crystal	space group	case	experiment	functional	remark	result
NiAs-type magnesium telluride	-	+1% uniaxial strain along [1-100], other dimensions held	unstrained MgTe (F-43m): band gap = 3.5 eV (quoted in the Experimental column of Table 1)	SCAN0	-	computed direct band gap 3.745 eV; E_strained − E_unstrained 0.609 meV/atom; uniaxial stress (+ tensile, − compressive) 0.849 GPa
ZnYGaSe₂Te₂	No. 5	-	-	DFT (PBEsol)	doubtful	total (electronic + ionic) dielectric constant 17.8
Sc3PtMn2	P4/mmm	-	-	optB88-vdW+SOC	-	mean density of states in a window of roughly ±0.2 eV centred on EF 1.362 states/eV per atom; maximum local spin moment 2.955 μB; highest atom-resolved orbital moment mL in absolute value 0.022 μB
coesite (silica)	No. 15	-1.6% biaxial strain in the (010) plane	unstrained SiO2 (C2/c): volume = 11.38 Å³/atom (diffraction)	Vashishta (force field)	-	V/N 11.5 Å³/atom
IrSb	No. 216	-	-	TM	-	mean density of states in a window of roughly ±0.2 eV centred on EF 0.583 states/eV per atom; Fermi-surface average of vF 7.433 10⁵ m/s; structural energy difference relative to the P63/mmc form 641.0 meV/atom
HfTaCr2C4	R-3m	-	-	PET-OMat-S (machine-learned potential)	-	VRH shear modulus G 139.5 GPa; E_VRH 343.9 GPa; single-crystal elastic constant C11 394.2 GPa; single-crystal elastic constant C12 133.7 GPa; single-crystal elastic constant C13 123.0 GPa; single-crystal elastic constant C33 381.4 GPa
W₃Ni	No. 223	-	-	PET-OMat-S (machine-learned potential)	-	VRH shear modulus G 113.9 GPa; E_VRH 300.5 GPa; single-crystal elastic constant C11 545.8 GPa; single-crystal elastic constant C12 142.3 GPa; single-crystal elastic constant C44 76.19 GPa; Poisson's ratio νH in the Hill approximation 0.319
Ti₄AlSiC₂	No. 187	-	-	HSE06 hybrid DFT	doubtful: it includes the strain energy of another functional's geometry	E_form -0.89 eV per atom
KGeBi	No. 186	-	-	PET-OMat-S (machine-learned potential)	-	V/N 35.7 Å³/atom
Mn3Co3Ni4	P3m1	-	-	MACE-MPA-0 (machine-learned potential)	-	single-crystal elastic constant C44 66.76 GPa; Poisson's ratio νH in the Hill approximation 0.306; longitudinal wave velocity of the polycrystalline aggregate 5.665 km/s; transverse wave speed cT in a polycrystalline solid 2.998 km/s; ΘD (elastic) 449.9 K
MnCoNi₂	No. 47	+0.75% biaxial strain in the (001) plane	-	MACE-MPA-0 (machine-learned potential)	-	V/N 11.6 Å³/atom
Sc₃Se₂S₂	No. 12	-2% uniaxial strain along [010]	-	r2SCAN meta-GGA	-	unit-cell parameter a 14.03 Å; b 3.720 Å; cell parameter along the c axis 6.605 Å; mass density 3.827 g/cm³; mean distance to the closest neighbouring atom 2.599 Å; d_min(Sc–first shell) 2.540 Å
NbVS₂Se₂	No. 164	spins ferromagnetic	-	LDA (VWN)	-	mean density of states in a window of roughly ±0.4 eV centred on EF 0.627 states/eV per atom; spin polarisation in the vicinity of the Fermi level 5.34 %; maximum local spin moment 0.555 μB
Ba₂CaOsO₆	No. 87	-	-	SCAN+rVV10	not the ground state	E_form -2.60 eV per atom
Mg₃ZnO₄	No. 47	+2% biaxial strain in the (100) plane	-	WC	-	computed electronic band gap 2.79 eV
HfZrTiSe₆	No. 149	+1% biaxial strain in the (0001) plane	-	r2SCAN+D3(BJ)	-	E_strained − E_unstrained 2.001 meV/atom; average in-plane stress (tensile positive) 1.409 GPa
Mn₂RhSe₄	No. 12	spins up-up-down	-	r2SCAN meta-GGA	doubtful	ΔE vs. the calculation with initially parallel spins -8.620 meV per Mn atom
arsenic monoxide	No. 36	at 4.5 GPa	-	PBEsol+D3	-	mean density of states in a window of roughly ±0.4 eV centred on EF 0.227 states/eV per atom
fergusonite yttrium niobate	-	-2.25% biaxial strain in the (010) plane	unstrained YNbO4 (C2/c): optical gap = 4.4 eV (luminescence excitation spectrum)	DD-RSH-CAM	-	computed electronic band gap 6.35 eV
Fe3Pd2Ni	Imma	+1.6% biaxial strain in the (001) plane	-	DFT (PBEsol)	-	distance from iron to the furthest atom in its first coordination sphere 2.733 Å; (001) out-of-plane strain -1.976 %
TaNbZr2Ti4As4	Amm2	-	-	HSEsol	-	mean density of states in a window of roughly ±0.4 eV centred on EF 0.461 states/eV per atom
In₂B₂N₃As	No. 44	-	-	HLE16	doubtful: the gap is so narrow that the bands may be inverted	electron band mass 0.16 mₑ
27H-silicon carbide	-	+0.5% uniaxial strain along [11-20]	-	EDIP (force field)	-	E_strained − E_unstrained 0.306 meV/atom; uniaxial stress (+ tensile, − compressive) 1.896 GPa
Ag₂ZnBr₂I₂	No. 1	-	-	GFN1-xTB (tight binding)	-	V/N 33.8 Å³/atom